First-principles data

perovskite YTiO3 (Pnma)
functional: HSEsol
formation energy: -3.53 eV/atom

CsNbB<sub>2</sub>O<sub>6</sub> (#31)
functional: r²SCANh
formation energy: -2.73 eV/atom

CaTi2O4-type magnesium chromite
functional: r2SCAN meta-GGA
elastic constant C33: 386 GPa
elastic constant C44: 132 GPa
elastic constant C66: 130 GPa

inverse spinel diiron nickel tetraoxide (#74)
functional: BLYP
net magnetic moment: 0.28 μB/atom
experiment: NiFe2O4 (spinel, Fd-3m): saturation moment per atom = 0.343 μB

La<sub>4</sub>FeSb<sub>2</sub>Se<sub>10</sub> (#57)
functional: PBE0
formation energy: -1.52 eV/atom

eulytite (bismuth orthosilicate)
functional: r²SCAN0
theoretical band gap: 6.53 eV
experiment: optical gap = 4.35 eV (single crystal, transmission cut-off wavelength)

B3 beryllium telluride
functional: PBE0
remark: of the electrons alone, at long wavelengths
refractive index: 2.59
birefringence: 0.000
experiment: refractive index = 2.65 (at 589 nm)

Tl (P63/mmc)
functional: vdW-DF2
volume: 36.4 Å³/atom
experiment: volume = 28.04 Å³/atom (5 K, diffraction)

cubic double perovskite barium zinc tungstate
functional: r2SCAN meta-GGA
theoretical least direct gap: 3.53 eV

triiron phosphide (Fe<sub>3</sub>P) (#82)
functional: r2SCAN meta-GGA
bulk modulus: 179 GPa
experiment: bulk modulus = 159 GPa (tetragonal schreibersite, powder, 300 K, synchrotron X-ray diffraction in diamond anvil cell)

α-trizinc diphosphide
functional: B3LYP
formation energy: -0.33 eV/atom
experiment: formation enthalpy = -38 kcal/mol (298 K)

orthorhombic LuFeO<sub>3</sub>
functional: HSEsol
theoretical least direct gap: 3.58 eV
experiment: band gap = 2.06 eV (orthorhombic perovskite, powder, UV-vis absorbance)

thallium mercury telluride Tl<sub>2</sub>Hg<sub>3</sub>Te<sub>4</sub> (#15), r2SCAN+rVV10 optimized structure
functional: HISS
theoretical least direct gap: 1.57 eV
experiment: optical gap = 0.9 eV (at an unstated temperature)

LiGaS2 (Pna21)
functional: AM05
volume: 20.1 Å³/atom
experiment: volume = 19.90 Å³/atom (diffraction)

Lu (P63/mmc)
functional: r2SCAN meta-GGA
spin moment of Lu: 0.33 μB

1T-titanium(IV) telluride
functional: r²SCAN+D3
formation energy: -0.82 eV/atom
experiment: formation enthalpy = -50.9 kcal/mol

chalcopyrite zinc tin diphosphide
functional: DFT (PBEsol)
remark: of the electrons alone, at long wavelengths
refractive index: 3.54
birefringence: 0.00450

phenacite-type trigermanium tetranitride
functional: rVV10
volume: 12.9 Å³/atom

GdSi (Pnma)
functional: DFT (PBE)
remark: in its own antiferromagnetic order
net magnetic moment: 0.00 μB/atom
experiment: saturation moment per atom = 3.65 μB (single crystal, in a saturating field, 4.2 K, pulsed-field magnetization up to 40 T)

perovskite samarium orthochromite
functional: vdW-DF2
longitudinal speed of sound: 6.42 km/s
transverse speed of sound: 3.53 km/s
Debye temperature: 509 K

rock-salt CrN (Fm-3m)
functional: RPBE
theoretical band gap: 0.00 eV

Pr3Ga3Ge2O10S3 (P-62c)
functional: HSE06 hybrid DFT
volume: 15.6 Å³/atom

chalcopyrite lithium gallium ditelluride (#122)
functional: DFT (PBE)
volume: 30.8 Å³/atom

ceria (ceric oxide) (#225)
functional: revPBE
highest phonon at Γ with LO-TO splitting: 498 cm⁻¹
LO phonon at Γ: 498 cm⁻¹
experiment: zone-centre LO phonon = 597 cm⁻¹ (F1u mode)

Ba<sub>2</sub>InSbSe<sub>5</sub> (#36)
functional: DFT (PBE)
lattice constant a: 4.342 Å
lattice constant b: 19.329 Å
lattice constant c: 13.306 Å
experiment: a = 4.305, b = 18.968, c = 13.034 Å (153 K, X-ray diffraction, on the paper's own axes)

1T-zirconium disulphide
functional: DFT-LDA
theoretical least direct gap: 1.30 eV

chalcopyrite manganese germanium phosphide
functional: r²SCANh
formation energy: -0.31 eV/atom

Sr2(VO)3(SeO3)5 (Pnma)
functional: DFT (PBE)
theoretical least direct gap: 1.23 eV

Ce-Ir compound CeIr<sub>2</sub> (#227)
functional: rev-vdW-DF2
volume: 18.2 Å³/atom

alpha-Sr3(PO4)2 (R-3m)
functional: HSEsol
volume: 12.4 Å³/atom
experiment: volume = 12.76 Å³/atom (diffraction)

cesium palladium selenide Cs<sub>2</sub>PdSe<sub>8</sub> (#142), r2SCAN+rVV10 optimized structure
functional: HISS
theoretical least direct gap: 2.41 eV

ferroelectric LiNbO3 (R3c)
functional: HSE06+D3
remark: of the electrons alone, at long wavelengths
refractive index: 2.14
birefringence: 0.0544
experiment: refractive index = 2.21 (at 1550 nm), size of the birefringence = 0.0919 (single crystal, at 600 nm)